Calculated properties

compound, symmetry, case, functional, remark, result, expt.
Y3AlO6, R3, +1.6% biaxial strain in the (0001) plane, DFT (PBEsol), -, ε⊥ (normal to the (0001) plane) -1.665 %, -
InAlAsSb, Pmm2, -1.5% biaxial strain in the (100) plane, DFT (PBE), -, unit-cell edge length a 4.403 Å; length of lattice vector b 4.311 Å; lattice constant c 12.13 Å; calculated density 4.881 g/cm3; average distance from each atom to its closest neighbor 2.624 Å; shortest As–neighbor distance in the first coordination shell 2.523 Å, -
tetragonal PbMg2Sr, P4/mmm, -, DFT (r2SCAN), -, unit-cell edge length a 3.910 Å; lattice constant c 7.949 Å; calculated density 4.693 g/cm3; average distance from each atom to its closest neighbor 3.308 Å, -
Bi2Se2Te, -, "two-dimensional structure, biaxial strain ε∥ = +0.75%", DFT (PBE), -, IP 6.00 eV, -
rhombohedral ordered Na0.5Li0.5TaO3, R3, -, SevenNet-l3i5 (machine-learned potential), -, bulk modulus B 104 GPa, -
trigonal Nb2HfCN2, P3m1, (11-20) in-plane biaxial strain of -2%, DFT (PBEsol), -, electronic density of states near the Fermi level (within about 0.2 eV) 0.388 states/eV per atom; E_strain 16.96 meV per atom; avg. in-plane stress (+ = tension) -12.70 GPa, -
Ge3N4, I-43d, -, DFT (PBE), -, calculated density 5.602 g/cm3; average distance from each atom to its closest neighbor 1.864 Å; unit-cell edge length a 6.874 Å; mean Ge-site bond distance (CN = 4) 1.864 Å, "Ge3N4 (hexagonal): density 5.25 g/cm³ (powder, 298 K)"
hexagonal In2SrAs2, P6_3/mmc, -, DFT (PBEsol), -, minimum optical phonon frequency ω_min at the Γ point (imaginary modes negative) 31.41 cm⁻¹, -
tetragonal ZrO2, -, -, PW91, -, mean atomic volume 11.5 Å³ per atom, volume 11.13 Å³/atom (diffraction)
orthorhombic ordered Cd0.5Zn0.5Se0.5Te0.5, Pmm2, (100) in-plane biaxial strain of -0.8%, DFT (PBEsol), -, theoretical minimum direct band gap 0.452 eV, -
trigonal ZnPbSSe, P3m1, -, MACE-MPA-0+D3(BJ) (machine-learned potential), -, mean atomic volume 25.2 Å³ per atom, -
tetragonal AgSrSH, P4/nmm, -, SevenNet-0 (machine-learned potential), doubtful: it relaxed to a cell whose proportions differ from the given one's by over 8%, enthalpy of formation -0.80 eV/atom, -